Simulation summary

- HfTi3O8 (P2, no. 3), +2.25% (001) biaxial strain: DFT-PBE average volume per atom 11.3 Å^3/atom
- CuAu-ordered Ga2AsSb (P-4m2), +4.5% uniaxial strain along [001]: MACE-MPA-0 (machine-learned potential) average volume per atom 27.0 Å^3/atom
- rocksalt SnTe (Fm-3m, no. 225): DFT (LDA) average volume per atom 30.5 Å^3/atom [experimental value: volume 31.11 Å³/atom (diffraction)]
- ErNiSn4 (Cmmm, no. 65): DFT-PBE average volume per atom 23.4 Å^3/atom
- Ge5Si3 (Cm), +2% biaxial strain in the (001) plane: optB88-vdW average volume per atom 23.2 Å^3/atom
- 8H-SiC (P63mc), started as P63mc (form 1): PET-OMat-S (machine-learned potential) average volume per atom 10.5 Å^3/atom [experimental value: volume 10.34 Å³/atom (8-layer polytype, diffraction)]
- Ru7Co (Im-3m, no. 229): DFT-PBE average volume per atom 13.9 Å^3/atom
- buetschliite (K2CaC2O6), -1% (0001) biaxial strain: PET-OMAD-S (machine-learned potential) average volume per atom 13.5 Å^3/atom [experimental value: unstrained K2CaC2O6 (R-3m): volume 13.83 Å³/atom (diffraction)]
- Mn5FeSn2 (Amm2, no. 38), uniaxial strain ε = +1% along [010]: PET-OMat-S (machine-learned potential) average volume per atom 13.1 Å^3/atom
- SnGe (P3m1, no. 156), -1.2% (0001) biaxial strain: GFN1-xTB (tight binding) average volume per atom 28.2 Å^3/atom
- Ag3ClBr2 (P-3m1, no. 164): DFT-PBE average volume per atom 24.0 Å^3/atom
- InAlPSb (R3m, no. 160), -1% (0001) biaxial strain: DFT-r2SCAN average volume per atom 27.1 Å^3/atom